First-principles data

| Compound | Space group | Functional | Mean atomic volume [A^3/atom] | expt. |
|---|---|---|---|---|
| scandium iron germanide Sc$_2$Fe$_3$Ge$_4$ | Fmmm | r²SCAN | 15.5 | - |
| cesium plutonium chloride Cs$_2$PuCl$_4$ | I4/mmm | r2SCAN+U | 39.2 | - |
| MnGeOTe | P2$_1$/m | r²SCAN | 19.1 | - |
| YSrBS$_4$ | P2$_1$/m | r²SCAN | 21.0 | - |
| C$_{18}$H$_8$O$_2$S$_2$ | P2$_1$/c | r2SCAN+rVV10 | 10.3 | - |
| palladium silicide Pd$_5$Si$_3$ | C2/c | r²SCAN | 14.4 | - |
| Zn$_2$GdLaAs$_2$O$_2$ | P4mm | r²SCAN | 18.3 | - |
| magnesium copper phosphide MgCu$_3$P$_2$ | C2/m | r²SCAN | 14.1 | - |
| rubidium thallium copper selenide RbTlCu$_2$Se$_2$ | Cmcm | r2SCAN+rVV10 | 27.0 | - |
| cesium nickel ruthenium chloride CsNiRuCl$_6$ | P312 | r2SCAN+U+rVV10 | 28.6 | - |
| calcium indium chromium oxide CaInCr$_2$O$_8$ | I$\bar{4}$m2 | r2SCAN+U | 12.9 | - |
| hafnium manganese cobalt boride Hf$_2$MnCo$_5$B$_2$ | P4/mbm | r²SCAN | 11.3 | - |
| titanium iron rhodium antimonide Ti$_2$FeRhSb$_2$ | R3m | r²SCAN | 18.4 | - |
| sodium mercury iodide Na$_2$HgI$_4$ | Fd$\bar{3}$m | r2SCAN+rVV10 | 37.2 | - |
| potassium sodium molybdenum oxide KNa$_3$MoO$_5$ | C2/m | r²SCAN | 14.5 | - |
| BaLuCuS3 | Cmcm | r²SCAN | 22.4 | - |
| CaPt$_2$Zn$_4$ intermetallic | P4$_2$/mnm | r²SCAN | 16.9 | - |
| rhombohedral TmEr3Na4Se8 | R-3m | r2SCAN+rVV10 | 24.5 | - |
| YPt$_4$Au$_8$ intermetallic | I4/mmm | r²SCAN | 18.4 | - |
| lead cadmium oxide PbCd$_6$O$_8$ | Fm$\bar{3}$m | r²SCAN | 13.9 | - |
| lithium americium oxide Li$_8$AmO$_6$ | R$\bar{3}$ | r²SCAN | 9.5 | - |
| C$_6$H$_{12}$N$_4$O$_6$ | P2$_1$/c | r2SCAN+rVV10 | 9.1 | volume = 9.59 Å³/atom (100 K, diffraction) |
| WCu$_6$SiS$_8$ | P6$_3$mc | r²SCAN | 18.5 | - |
| C$_{12}$H$_{12}$CoN$_2$O$_6$V$_2$ | P$\bar{1}$ | r2SCAN+rVV10 | 10.3 | - |